First-principles data

crystal  space group  case  theory  remark  result  measured
Kr  P63/mmc  -  DD-r2SCANH  -  calculated minimum direct energy gap 12.18 eV  Kr (Fm-3m): band gap 11.6 eV (exciton series limit in absorption and reflection)
cubic ZrBaO3  Pm-3m  -1% biaxial strain in the (110) plane  HSE06 hybrid DFT  -  calculated minimum direct energy gap 4.926 eV  unstrained ZrBaO3 (cubic perovskite, Pm-3m): smallest direct gap 4.89 eV (UV-visible transmittance)
WSe2  P-6m2  at 1 GPa  r2SCAN+rVV10  -  calculated minimum direct energy gap 1.642 eV  WSe2 (P63/mmc) at ambient pressure: smallest direct gap 1.62 eV (spectroscopic ellipsometry)
PtZrS4  P2/m  -  evGW0@r2SCAN  -  calculated minimum direct energy gap 1.952 eV  -
VLi3O4  P2/c  -1% uniaxial strain along [010]  HSE06 hybrid DFT  -  calculated minimum direct energy gap 3.874 eV; total energy per atom referenced to zero strain 0.522 meV/atom; longitudinal stress in uniaxial tension (+) or compression (−) -1.699 GPa  unstrained VLi3O4 (Pmn21): optical gap 3.87 eV (single crystal, UV-visible transmission edge)
Ga5In2P3As4  R3m  at 3 GPa  HLE17  -  calculated minimum direct energy gap 0.613 eV  -
Sn2MgO3  C2/m  -3% biaxial strain in the (001) plane, other dimensions held  DSH  -  calculated minimum direct energy gap 2.811 eV  -
InSiO3  P-31m  -1% uniaxial strain along [1-100]  HSE06 hybrid DFT  -  calculated minimum direct energy gap 3.561 eV; hole conductivity effective mass (directional harmonic mean) 0.965 m_e; total energy per atom referenced to zero strain 0.926 meV/atom; longitudinal stress in uniaxial tension (+) or compression (−) -2.068 GPa  -
GeTiO3  P4mm  at 16 GPa  HSE06 hybrid DFT  -  calculated minimum direct energy gap 3.498 eV; hole conductivity effective mass (directional harmonic mean) 0.507 m_e  -
VNa2CsSe4  I-42m  -  DFT-LDA  -  calculated minimum direct energy gap 0.885 eV  -
Na2BeSiTeSe3  P1  -  HSE06 hybrid DFT  -  calculated minimum direct energy gap 3.449 eV  -
BaPdS2  Cmcm  -1% biaxial strain in the (001) plane  DFT (PBEsol)  -  calculated minimum direct energy gap 0.243 eV  -
CsRbK2Ca4Sb4  I4mm  -  SCAN0  -  calculated minimum direct energy gap 3.077 eV  -
AuNa2K3O2Te  P-4m2  -2% biaxial strain in the (001) plane  RS-DDH+SOC  -  calculated minimum direct energy gap 3.808 eV  -
Sr3Pb3N2Bi2  P-3m1  at 1 GPa  B3LYP  doubtful  calculated minimum direct energy gap 0.600 eV  -
TiZrO4  P-421m  +2% uniaxial strain along [001]  GW (G0W0 from r2SCAN)  -  calculated minimum direct energy gap 3.929 eV  unstrained TiZrO4 (alloy, Pbcn): band gap 3.65 eV (diffuse reflectance at room temperature)
chalcopyrite SnCdAs2  I-42d  -  sX-LDA  -  calculated minimum direct energy gap 0.156 eV  band gap 0.26 eV
I2Br  C2  -0.5% uniaxial strain along [100]  GW (G0W0 from HSE06)  doubtful: the step to a band edge, which was taken from another method's bands, may not hold here  calculated minimum direct energy gap 3.196 eV  -
InSc3N4  C2/c  +1.5% biaxial strain in the (001) plane  mBJ  -  calculated minimum direct energy gap 1.970 eV  -
SnZrS2Se2  Cm  +3% biaxial strain in the (010) plane, other dimensions held  r2SCANh  -  calculated minimum direct energy gap 0.623 eV  -
Cd3S2Te  Cm  +4.5% biaxial strain in the (001) plane  HSE06 hybrid DFT  -  calculated minimum direct energy gap 1.380 eV; average in-plane stress (tensile positive) 3.656 GPa  -
ZnPbTe2  R3m  +1% biaxial strain in the (0001) plane  GW (G0W0 from r2SCAN)  -  calculated minimum direct energy gap 1.425 eV  -
BiMoN3  Ama2  -  evGW0@r2SCAN  -  calculated minimum direct energy gap 1.827 eV; median photon energy of the optical transitions 4.410 eV  -
C14H12O8S4  P-1  -  HSE06+D3(BJ)  -  calculated minimum direct energy gap 1.605 eV; hole conductivity effective mass (directional harmonic mean) 2.123 m_e  -
C14H12Ag2F6N4S4  P-1  -  DD-PBE0  -  calculated minimum direct energy gap 3.837 eV  -
ScGaO3  C2/c  -  r2SCANh  -  calculated minimum direct energy gap 5.151 eV  -
CTe2  P42/mnm  -  HSE12s  -  calculated minimum direct energy gap 1.588 eV  -
Fe2Rb6O5  Cm  -  HSE06 hybrid DFT  -  calculated minimum direct energy gap 2.750 eV; maximum site-projected spin moment 3.559 μB  -
Y2NbVO8  I-4m2  +1% biaxial strain in the (110) plane  HSE06 hybrid DFT  -  calculated minimum direct energy gap 4.995 eV; total energy per atom referenced to zero strain 1.438 meV/atom; average in-plane stress (tensile positive) 1.801 GPa  -
Cu2GeSe3  Cmc21  -1.5% biaxial strain in the (010) plane  N12-SX  -  calculated minimum direct energy gap 0.952 eV  unstrained Cu2GeSe3 (Imm2): band gap 0.8 eV (thermal gap)
C10H6O6  C2/c  at 6 GPa  r2SCAN+D3(BJ)  -  calculated minimum direct energy gap 2.143 eV  -
C4H9NO4Se  Pc  -0.8% biaxial strain in the (001) plane  r2SCAN+D3(BJ)  -  calculated minimum direct energy gap 4.325 eV  -